Formula	Space group	Case	observed	Functional	Volume per atom [Å3/atom]
GaAlSb₂	P-4m2, tetragonal	P-4m2 order with 67% unlike pairs	-	GGA-PBEsol	29.0
Pb₂ZnMoO₆	I4/m, tetragonal	-	-	GGA-PBEsol	12.5
BaBe₂ZnB₂O₆F₂	P-3, trigonal	at 8 GPa	-	HSE06	9.4
Hf3PbO	Cmcm	-	-	PET-OMAD-S (machine-learned potential)	17.6
Sc₂TiN₃	P-3m1, trigonal	-	-	GGA-PBEsol	10.4
Mg₂Cd₅Te₇	R3m, rhombohedral	+2.25% biaxial strain in the (0001) plane	-	GGA-PBEsol	34.9
rock salt CaO	Fm-3m, cubic	-	volume = 13.95 Å³/atom (298 K, diffraction)	GGA-PBEsol	13.5
La₂Ag₂AlInGa₄	Pmm2, orthorhombic	-	-	MACE-MPA-0 (machine-learned potential)	22.0
CaTiF6	R-3m	-	-	r²SCAN	12.0
Ca2Au2Cu3	C2/m	-	-	BEEF-vdW	20.2
Ta2W5	C2/m	-	-	r²SCAN	16.4
Ta₄Ni	I4/m, tetragonal	-	-	HISS	16.7
rhombohedral double perovskite Ba₂BiSbO₆	-	-	volume = 15.66 Å³/atom (diffraction)	r²SCAN	15.7
Mg₂TiVIr₂Zn₂	P-4m2, tetragonal	-	-	rev-vdW-DF2	14.8
MgRh₄ZnGa₂	I-4m2, tetragonal	-	-	PET-OMat-S (machine-learned potential)	14.1
NbMoCo	Cm, monoclinic	-	-	r²SCAN+rVV10	14.5
CoCuInSb	P2/m, monoclinic	-	-	r²SCAN	17.6
ScTi₂MnO₆	R3, rhombohedral	-	-	r²SCAN	10.9
Cu₂AuIn	P4/mmm, tetragonal	-	-	r²SCAN	15.4
Ga₂In₅As₂Sb₅	R3m, rhombohedral	at 0.5 GPa	-	r²SCAN	31.2
C₂₄H₁₂	P2₁/c, monoclinic	at 2 GPa	C24H12 (P21/c) at ambient pressure: volume = 9.85 Å³/atom (diffraction)	r²SCAN+D3(BJ)-ATM	8.6
NbW₇	P4/mmm, tetragonal	at 16 GPa	-	HSE06	15.3
RhIn₃	Pnma, orthorhombic	at 4 GPa	-	PET-MAD-S 1.6 (machine-learned potential)	19.8
Zr₃NiO	Cmcm, orthorhombic	+1.5% biaxial strain in the (010) plane	-	r²SCAN	16.3
PbZnSTe	I-4m2, tetragonal	-	-	r²SCAN	26.2
YCuAl4Ge2	R-3m	-	-	MACE-MPA-0 (machine-learned potential)	19.1
Cu₃GeO₄	I-42m, tetragonal	-	-	GGA-PBEsol	11.5
TaW₃Mo₄Ru₄Pt₄	Immm, orthorhombic	-3% biaxial strain in the (001) plane	-	PET-OMat-S (machine-learned potential)	14.7
purple plague (AuAl₂)	Fm-3m, cubic	-1% uniaxial strain along [110]	unstrained AuAl2 (Fm-3m): volume = 18.00 Å³/atom (diffraction)	r²SCAN	18.0
SiGe	P4322	-	-	GGA-PBEsol	21.4
Cr₂Co₂C	R-3m, rhombohedral	-	-	GGA-PBEsol	9.9
TiBr₂Cl	Amm2, orthorhombic	-1% biaxial strain in the (100) plane	-	r²SCAN+D3(BJ)	26.2